DFT results

Gd2Si2O7 (space group P41212); r²SCAN (remark: without LO-TO splitting); highest phonon wavenumber at q = 0 (without LO–TO splitting): 1025 cm-1
B11 ZrAg; r²SCAN (remark: without LO-TO splitting); highest phonon wavenumber at q = 0 (without LO–TO splitting): 211 cm-1
Ti₅Ge₄ (space group #62); r²SCAN (remark: without LO-TO splitting); highest phonon wavenumber at q = 0 (without LO–TO splitting): 352 cm-1
Sc₄TiN₅ (space group #139); r²SCAN (remark: without LO-TO splitting); highest phonon wavenumber at q = 0 (without LO–TO splitting): 638 cm-1
Ba₄Nb₂WO₁₂ (space group #160); r²SCAN (remark: without LO-TO splitting); highest phonon wavenumber at q = 0 (without LO–TO splitting): 872 cm-1
TiV₂C₂ (space group #71); r²SCAN (remark: without LO-TO splitting); highest phonon wavenumber at q = 0 (without LO–TO splitting): 694 cm-1
SrNiSi₂O₆ (space group #15); r²SCAN+U (remark: without LO-TO splitting); highest phonon wavenumber at q = 0 (without LO–TO splitting): 1035 cm-1
SmAsO4 (space group I41/a); r²SCAN (remark: without LO-TO splitting); highest phonon wavenumber at q = 0 (without LO–TO splitting): 833 cm-1; vs measured: SmAsO4 (I41/amd): highest zone-centre phonon 879 cm⁻¹ (polarised Raman)
farringtonite-type cobalt phosphate (space group #14); r²SCAN+U (remark: without LO-TO splitting); highest phonon wavenumber at q = 0 (without LO–TO splitting): 1113 cm-1
La₂TiVS₆ (space group #14); r²SCAN (remark: without LO-TO splitting); highest phonon wavenumber at q = 0 (without LO–TO splitting): 352 cm-1
ZnScGaO₄ (space group #74); r²SCAN (remark: without LO-TO splitting); highest phonon wavenumber at q = 0 (without LO–TO splitting): 671 cm-1
Ba3AlF9 (space group Pnma); r²SCAN (remark: without LO-TO splitting); highest phonon wavenumber at q = 0 (without LO–TO splitting): 660 cm-1